| formula | space group | case | functional | remark | highest phonon wavenumber at q = 0 (without LO–TO splitting) [cm-1] | lab value |
|---|---|---|---|---|---|---|
| Ag2ClI | P4mm | - | PBE+D3(BJ) | without LO-TO splitting | 163 | - |
| ZnPbSeTe | P3m1 | - | MACE-MPA-0 (machine-learned potential) | without LO-TO splitting | 183 | - |
| CdSe | F-43m | on the lattice of CdS | PET-OMAD-S+D3(BJ) (machine-learned potential) | without LO-TO splitting | 220 | unstrained CdSe (zincblende, F-43m): zone-centre TO phonon = 169 cm⁻¹ (300 K) |
| WMoSe4 | - | sheet | Stillinger-Weber (force field) | without LO-TO splitting | 392 | - |
| 1T-HfSe2 | P-3m1 | +1.6% biaxial strain in the (0001) plane, other dimensions held | PET-OMAD-S+D3(BJ) (machine-learned potential) | without LO-TO splitting | 217 | - |
| ZrS2 | #225 | - | vdW-DF-cx | without LO-TO splitting | 271 | ZrS2 (1T trigonal, P-3m1): highest zone-centre phonon = 334 cm⁻¹ (300 K, micro-Raman spectroscopy) |
| RuMoN2 | #194 | - | PET-OMat-S (machine-learned potential) | without LO-TO splitting | 554 | - |
| ordered Ga0.25Al0.75As | #38 | +3% [100] uniaxial strain | PBEsol | without LO-TO splitting | 368 | - |
| Bi2Pd | I4/mmm | -3.6% uniaxial strain along [110], other dimensions held | LDA | without LO-TO splitting | 119 | - |
| Mo2WN3 | #164 | - | SevenNet-0 (machine-learned potential) | without LO-TO splitting | 710 | - |
| NbP | #109 | - | AM05 | without LO-TO splitting | 391 | highest zone-centre phonon = 389.2 cm⁻¹ (non-centrosymmetric body-centred tetragonal (NbAs type), single crystal, 300 K, polarized micro-Raman) |
| 2H-MoTe2 | #194 | (0001) in-plane biaxial strain of -2% | LDA | without LO-TO splitting | 295 | unstrained MoTe2 (P63/mmc): highest zone-centre phonon = 290 cm⁻¹ (micro-Raman) |
| AuNaCs2Cl6 | #139 | - | MACE-MPA-0+D3(BJ) (machine-learned potential) | without LO-TO splitting | 346 | - |
| MoS2 | - | atomically thin sheet | Stillinger-Weber (force field) | without LO-TO splitting | 506 | - |
| ordered Mg0.25Cd0.25Zn0.5O | #25 | - | LDA | without LO-TO splitting | 572 | - |
| RbKCl2 | P4/mmm | +1.5% uniaxial strain along [100] | r2SCAN | without LO-TO splitting | 149 | - |
| rock-salt ScP | Fm-3m | - | PET-OMAD-S (machine-learned potential) | without LO-TO splitting | 306 | - |
| HfGe3O8 | P-42m | - | r2SCAN | without LO-TO splitting | 854 | - |
| NbGaSr2N4 | #99 | - | PET-OMat-S (machine-learned potential) | without LO-TO splitting | 789 | - |
| SnCd2Se3 | #164 | - | SevenNet-0 (machine-learned potential) | without LO-TO splitting | 169 | - |
| ordered In0.5Ga0.5P0.5Sb0.5 | #156 | using the InAlPSb cell parameters | PET-MAD-S 1.6 (machine-learned potential) | without LO-TO splitting | 321 | - |
| ordered InGa0.5Al0.5Se3 | #187 | - | PBE | without LO-TO splitting | 332 | - |
| NbYMn2O6 | #9 | - | MACE-MPA-0 (machine-learned potential) | without LO-TO splitting | 662 | - |
| Lu | #194 | -1.5% [0001] uniaxial strain | PET-OMAD-S (machine-learned potential) | without LO-TO splitting | 118 | - |